{"compound": "Hf1 Si8 Ta3 Ti4", "space_group": "#25", "method": "PBE", "V/N [Å3/atom]": 16}
{"compound": "SrCd2As2", "space_group": "P-3m1", "method": "PBEsol", "V/N [Å3/atom]": 25}
{"compound": "villiaumite (sodium fluoride)", "method": "PBEsol", "V/N [Å3/atom]": 13, "measured": "volume = 12.44 Å³/atom (303 K, diffraction)"}
{"compound": "Cs2 Te3", "space_group": "#36", "method": "MACE-MPA-0 (machine-learned potential)", "remark": "doubtful: it relaxed to a cell whose proportions differ from the given one's by over 8%", "V/N [Å3/atom]": 50}
{"compound": "tetragonal gamma-lithium aluminate", "method": "PBE", "V/N [Å3/atom]": 11, "measured": "volume = 10.43 Å³/atom (345 K, diffraction)"}
{"compound": "Al1 As4 Ga5 Sb2", "space_group": "#1", "method": "PET-OMat-S (machine-learned potential)", "V/N [Å3/atom]": 26}
{"compound": "B2 ScRu", "space_group": "Pm-3m", "method": "PBEsol", "V/N [Å3/atom]": 16, "measured": "volume = 16.43 Å³/atom (diffraction)"}
{"compound": "In4AlGa3S4Se4", "space_group": "Pm", "method": "PBE+D3(BJ)", "V/N [Å3/atom]": 25}
{"compound": "Ge3 N8 Si2 Sn1", "space_group": "#6", "method": "PBE", "V/N [Å3/atom]": 13}
{"compound": "Lu1 O3 Y1", "space_group": "#164", "method": "PBE", "V/N [Å3/atom]": 13}
{"compound": "CaNi2Si2", "space_group": "I4/mmm", "method": "PBEsol", "V/N [Å3/atom]": 15}
{"compound": "La1 O6 Sc2 Y1", "space_group": "#8", "method": "PBEsol", "V/N [Å3/atom]": 13}
{"compound": "Mo1 Nb1 S3", "space_group": "#11", "method": "GFN1-xTB (tight binding)", "V/N [Å3/atom]": 17}
{"compound": "breithauptite (NiSb)", "space_group": "P63/mmc", "method": "PBE", "V/N [Å3/atom]": 18, "measured": "volume = 17.28 Å³/atom (diffraction)"}
{"compound": "rutile tin dioxide", "space_group": "#136", "method": "PBEsol", "V/N [Å3/atom]": 12, "measured": "volume = 11.91 Å³/atom (diffraction)"}
{"compound": "As1 Bi2 Ga3", "space_group": "#44", "method": "PBEsol", "V/N [Å3/atom]": 28}